HfIrAl (F-43m) was studied in DFT-r2SCAN, where its density equals 11.39 g/cm³, its mean distance to the nearest neighbour equals 2.661 Å, its lattice constant a equals 6.145 Å and its mean distance from the Al site to its 4 nearest neighbours equals 2.661 Å.
Within DFT-r2SCAN, GaN (P4_2/mnm) is found to have a volume of 12 Å³/atom. Experiment gives GaN (P63mc) a volume of 11.52 Å³/atom (diffraction).